First-principles data

With PBEsol, with faces that a learned potential relaxed and DFT didn't, we obtain for ScPdSn (F-43m) an E_f (5 nm NP, from slabs relaxed by MLIP, not DFT) of -0.607 eV per atom.
Calculations on LiZn2O2(OH) (Cmc2_1) with r2SCAN+D4 yield a ρ of 4.41 g/cm³ and an E_hull (compound itself excluded from the hull) of 70 meV atom⁻¹.
With r2SCAN+U, we obtain for MnSb2O6 (P321) (remark: the magnetic order is undecided) a largest site-resolved magnetic moment of 4.23 μB, a magnetisation μ_0M of 0.18 T and an energy by which FM order is favored over the best competing order of -4 meV per magnetic atom. In experiments on it, the ordered moment is 4.6 μB (trigonal chiral P321, for Mn, 2.6 K, neutron powder diffraction) and the saturation moment per atom is 0.5444 μB (trigonal chiral layered, powder, in a saturating field, 2.4 K, pulsed-field magnetisation).
With HSE06, we obtain for ε-FeSi (P2_13) a theoretical band gap of 0.00 eV. In experiments on FeSi (P213), the band gap is 0.07 eV (cubic B20, single crystal, 10 K, infrared reflectivity with Kramers-Kronig analysis).
With r2SCAN, we obtain for Na3LiMg2Zn2F12 (I4_1/acd) a K_0 of 50 GPa.
With r2SCAN, we obtain for Sc13Ge16 (Cmmm) a ΔE_f of -0.76 eV per atom.
Calculations on NaTh2Ga2Ge2N2 (R-3m) with r2SCAN+rVV10 yield a ρ of 7.35 g/cm³, an E_hull (compound itself excluded from the hull) of -10 meV atom⁻¹, a cohesive energy per atom of 5.16 eV per atom and a density of states at the Fermi energy of 0.13 per eV per atom.
With r2SCAN+U, we obtain for WO3 (I23) a ρ of 7.21 g/cm³ and an E_hull (compound itself excluded from the hull) of -56 meV atom⁻¹. Measurements on WO3 (P21/c) find a density of 7.16 g/cm³ (specific gravity).